Simulation summary

compound	symmetry	functional	remark	highest zone-center phonon frequency [cm-1]	experiment
Nb₂AlSn₃	Fdd2	PET-MAD-S 1.6 (machine-learned potential)	without LO-TO splitting	284	-
galena (PbS)	Fm3̄m	PBEsol	without LO-TO splitting	72	highest zone-centre phonon = 65 cm⁻¹ (at 300 K)
Cd₃Mg₂Se₄Te	Imm2	PBEsol	without LO-TO splitting	284	-
ZnSiO₃	R3̄c	MACE-MPA-0 (machine-learned potential)	without LO-TO splitting	797	-
La₂CoLiC	P4/mmm	PBEsol	without LO-TO splitting	730	-
Cs₂Ag₂HfSe₄	C222	PET-OMat-S (machine-learned potential)	without LO-TO splitting	231	-
Cd₃PdGa₃Sn₂	P6̄2m	PET-MAD-S 1.6 (machine-learned potential)	without LO-TO splitting	169	-
Ba2In6Cd	P-3m1	MACE-MPA-0 (machine-learned potential)	without LO-TO splitting	116	-
MgZnS₂	P4̄m2	SevenNet-l3i5 (machine-learned potential)	without LO-TO splitting	339	-
Pd7Pb	Fm-3m	GFN1-xTB (tight binding)	without LO-TO splitting	190	-
Hg₂SiSe₄	I4̄2m	SG4	without LO-TO splitting	419	-
Cu₃CoPtNi	P4mm	EAM (force field)	doubtful: it relaxed to a cell whose proportions differ from the given one's by over 8%; without LO-TO splitting	290	-
Al₄As₃Sb	R3m	GFN1-xTB (tight binding)	without LO-TO splitting	403	-
BeZn₄Se₃Te₂	Imm2	SevenNet-l3i5 (machine-learned potential)	without LO-TO splitting	448	-
Sc₃Cu₂Zn	P4/mmm	SG4	without LO-TO splitting	234	-
ZrV₂N	P4/nmm	HSE12s	without LO-TO splitting	533	-